First-principles data

compound  symmetry  system  measured  theory  remark  result
LaTaO<sub>4</sub> (lanthanum tantalum oxide)  C2/c  -  -  HSE06+BSE  doubtful  exciton binding energy (lowest direct state) 0.856 eV; spectral position of the lowest-energy bright exciton 5.001 eV; refractive index at 589 nm including excitonic effects 2.163
La2Rh3Au  R-3m  -  -  HSE06  -  bulk elastic modulus 136 GPa
SrBiS<sub>2</sub>Cl  C2/m  -  -  PBEsol  -  average volume per atom 28.2 A^3/atom
LaYTl<sub>2</sub>Te<sub>3</sub>S  Pm  -  -  PBEsol  doubtful  electron band mass 0.66 mₑ
intermetallic Fe<sub>2</sub>CoPd<sub>3</sub>  P2/m  -  -  PBEsol+DMFT  -  max. long-lived d moment (PM state) 2.833 Bohr magnetons; largest unscreened (instantaneous) d-shell local moment 2.965 Bohr magnetons
SrCa<sub>3</sub>Cl<sub>4</sub>Br<sub>4</sub>  Cm  -  -  BLYP  doubtful: it includes the strain energy of another functional's geometry  SrClBr–CaClBr mixing energy (P21/m endmembers as reference) 4.064 meV atom⁻¹
AuInAt<sub>4</sub>  I-4  using the AgInAt<sub>4</sub> cell parameters  -  PBEsol  without LO-TO splitting  highest optical phonon frequency at Γ 148 1/cm
KLa<sub>2</sub>NbO<sub>6</sub> (potassium lanthanum niobium oxide)  C2/m  (010) biaxial strain, ε = +1.5%  -  r2SCAN  without LO-TO splitting  highest optical phonon frequency at Γ 781 1/cm
LaCuS<sub>2</sub> (lanthanum copper sulfide)  P3m1  at 2 gigapascals  LaCuS2 (P21/c) at ambient pressure: volume 20.86 Å³/atom (diffraction)  r2SCAN  -  average volume per atom 22.1 A^3/atom
CsBaGaCl<sub>6</sub> (cesium barium gallium chloride)  P312  -  -  HSE06+BSE  -  exciton binding energy (lowest direct state) 1.884 eV; spectral position of the lowest-energy bright exciton 3.604 eV; refractive index at 589 nm including excitonic effects 1.760
ScZrAl  P4/nmm  -  -  mBEEF  -  formation energy from the elements -0.33 eV per atom
ZnTeO4  P2/c  +3.6% biaxial strain in the (010) plane  -  HSE06  doubtful: two programs disagree under PBEsol  calculated energy gap 2.62 eV
27R-SiC  -  [1-100] axis strained uniaxially by +3%  unstrained SiC (cubic, F-43m): smallest direct gap 6.0 eV (300 K)  GW (G₀W₀@r2SCAN)  -  calculated minimum direct band gap 4.050 eV
Cu<sub>2</sub>SnTe<sub>3</sub> (copper tin telluride)  Imm2  (010) biaxial strain, ε = +3%  -  LDA  -  density of electronic states g(E) within roughly 0.2 eV on either side of the Fermi level 0.183 states/eV per atom; energy relative to the unstrained structure 14.99 meV atom⁻¹; mean in-plane normal stress in the tension-positive convention 2.745 GPa
Hg<sub>2</sub>Cd<sub>2</sub>SeTe<sub>3</sub>  Fmm2  -  -  MVS  -  m<sub>h</sub>* (harmonic average over directions) 0.258 mₑ
LaAuGe (lanthanum gold germanide)  P-6m2  -  -  HSE06  -  density of electronic states g(E) within roughly 0.2 eV on either side of the Fermi level 0.464 states/eV per atom; Fermi velocity averaged over the Fermi surface 3.573 10⁵ m/s
BaMg<sub>2</sub>H<sub>6</sub> (barium magnesium hydride)  P4/mmm  -  -  HSE06  -  average volume per atom 13.8 A^3/atom
Ta4WN5  P-6m2  -  -  OFR2  -  formation energy from the elements -1.16 eV per atom
K2HfTeO6  Fm-3m  -  -  SevenNet-l3i5 (machine-learned potential)  -  shear modulus (VRH average) 105.4 GPa; Hill-averaged Young's modulus 257.4 GPa; single-crystal elastic constant C11 335.0 GPa; single-crystal elastic constant C12 63.41 GPa; single-crystal elastic constant C44 88.86 GPa; Poisson's ratio ν<sub>H</sub> in the Hill approximation 0.221
Pb<sub>4</sub>CoCuAg<sub>2</sub>N<sub>2</sub>  I4/mmm  -  -  PBEsol  -  density of electronic states g(E) within roughly 0.2 eV on either side of the Fermi level 0.462 states/eV per atom
VNi<sub>2</sub>Si<sub>2</sub> (vanadium nickel silicide)  I4/mmm  using the TaNi<sub>2</sub>Si<sub>2</sub> cell parameters  -  TPSS  -  calculated energy gap 0.00 eV
Al4AsSb3  P-4m2  +2% uniaxial strain along [100]  -  RS-DDH  -  calculated minimum direct band gap 1.289 eV
RbLiSnCl6  P312  -1.6% biaxial strain in the (0001) plane  -  PET-OMat-S+D3(BJ) (machine-learned potential)  without LO-TO splitting  highest optical phonon frequency at Γ 321 1/cm
Mg2EuAs2  P-3m1  -0.5% biaxial strain in the (0001) plane  -  HSE06  without LO-TO splitting  highest optical phonon frequency at Γ 275 1/cm